Calculated properties

VTi3O8 in Cm, (001) in-plane biaxial strain of -3%
functional: rev-vdW-DF2+U
largest atomic spin magnetic moment: 0.990 Bohr magnetons

MnScO3 in R-3c
functional: HSE
largest atomic spin magnetic moment: 3.519 Bohr magnetons
expt.: MnScO3 (hexagonal YMnO3 type, P63cm): ordered moment 4 μB (for Mn, approximate, neutron diffraction)

Al2Ni2SrO6 in I4/mcm
functional: r²SCAN
largest atomic spin magnetic moment: 1.670 Bohr magnetons

MnK3F5 in P4/mbm
functional: PBE+U
largest atomic spin magnetic moment: 4.610 Bohr magnetons

VBiTe3, 2D sheet
functional: HSE03
largest atomic spin magnetic moment: 2.076 Bohr magnetons

RhFe2O4 in Fd-3m
functional: PBE+U
largest atomic spin magnetic moment: 4.210 Bohr magnetons

Mn2BiScO6 in R3
functional: LDA
largest atomic spin magnetic moment: 4.198 Bohr magnetons

MgFe6Ge6 in P6/mmm
functional: GGA-PBE
largest atomic spin magnetic moment: 1.670 Bohr magnetons
expt.: ordered moment 1.59 μB (for Fe, powder neutron diffraction)

Al6AuGd2Si4 in R-3m
functional: PBE+U
largest atomic spin magnetic moment: 6.930 Bohr magnetons

FeAlF5 in Immm, +2.25% uniaxial strain along [010]
functional: vdW-DF2
largest atomic spin magnetic moment: 3.697 Bohr magnetons
E(ε) − E(0): 2.381 meV/atom
uniaxial stress (tension positive): 2.673 GPa

double perovskite WCuSr2O6
functional: rSCAN
largest atomic spin magnetic moment: 0.683 Bohr magnetons
expt.: ordered moment 0.57 μB (for Cu, 3 K, high-flux neutron powder diffraction)

AlFe2B2 in Cmmm
functional: GGA-PBE
largest atomic spin magnetic moment: 1.358 Bohr magnetons
polarization-averaged intraband plasma energy: 3.697 eV
orientationally averaged ρλ figure of merit: 14.89 10⁻¹⁶ Ω m²
expt.: ordered moment 1.22 μB (for Fe, 5 K, SQUID saturation magnetization per Fe atom)